Computed values

With DFT-r2SCAN, we obtain for hexagonal AlCu2Nd (P63/mmc, no. 194) (remark: 4f moments left out; the magnetic order is undecided) a largest atomic moment of 0.06 μB, a magnetisation of 0.04 T and a size of the spin polarisation at Fermi level of 26 %.
Calculations on Lu2Mn2O7 (Fd-3m) with DFT-HSE06 yield a largest atomic moment of 2.68 μB, a magnetisation of 0.60 T and a lead of parallel spins over the best other order of 6 meV per magnetic atom. When it is measured, the saturation moment per atom is 0.4727 μB (powder, 5 K, magnetization versus field).
With r2SCAN0, we obtain for Ba3P6O6N8 (P-3) a volume of 12.9 Å³/atom. In the lab, it shows a volume of 13.03 Å³/atom (297 K, diffraction).
Calculations on tetragonal Ga4Ti2Y (I4/mmm, no. 139) with DFT-r2SCAN yield a density of 6.22 g/cm³, an energy above competing phases of 24 meV/atom, a cohesive energy of 4.16 eV/atom and a states at Fermi level of 0.51 per eV per atom.
With r2SCAN+U, we obtain for monoclinic Mn4SrO8 (C2/m, no. 12) (remark: the magnetic order is undecided) a largest atomic moment of 3.36 μB, a magnetisation of 0.90 T and a lead of parallel spins over the best other order of 0.0 meV per magnetic atom.
With DFT-r2SCAN, we obtain for the (11-23) surface of PbMgO3 (R3c) (remark: may be polar) a surface energy of 1.54 J/m2.
With DFT-r2SCAN, we obtain for rhombohedral AlZnAsSe (R3m, no. 160) an energy of formation of -0.74 eV/atom.
Calculations on orthorhombic NbTi2C3 (Pnma, no. 62) with DFT-r2SCAN yield a net moment of 0.00 μB/atom.
Calculations on CuV2O6 (P-1) with r2SCAN+U yield a volume of 12.3 Å³/atom.
Calculations on a (10-12) slab of trigonal Sr2BaO3 (P-3m1, no. 164) with DFT-r2SCAN yield an ionization energy of 3.56 eV.
Calculations on orthorhombic V5Ge (Cmmm, no. 65) with r2SCAN+rVV10 (remark: the magnetic order is undecided) yield a largest atomic moment of 0.48 μB, a magnetisation of 0.00 T, a size of the spin polarisation at Fermi level of 0.00 % and a lead of parallel spins over the best other order of -1 meV per magnetic atom.
Calculations on tetragonal CaSrCl2F2 (P4/nmm, no. 129) with derived from diffusion Monte Carlo on cohesion (with LDA's fixed nodes) and from the RPA on formation and cohesion (on r2SCAN's orbitals) yield a shortfall of the RPA's cohesive energy of 0.19 eV per atom.
With DFT-r2SCAN, we obtain for tetragonal Ti2Sr3O6 (I4/mmm, no. 139) a net moment of 0.00 μB/atom.
Calculations on WFe15 (Pm-3m) with DFT-r2SCAN yield a largest atomic moment of 2.84 μB, a magnetisation of 2.22 T, a size of the spin polarisation at Fermi level of 47 % and a lead of parallel spins over the best other order of 137 meV per magnetic atom.
With DFT-r2SCAN, we obtain for the (0001) surface of TaMn3 (P3m1) a surface energy of 2.32 J/m2.
Calculations on Co20Al3B6 (Fm-3m) with DFT-r2SCAN yield an energy of formation of -0.20 eV/atom.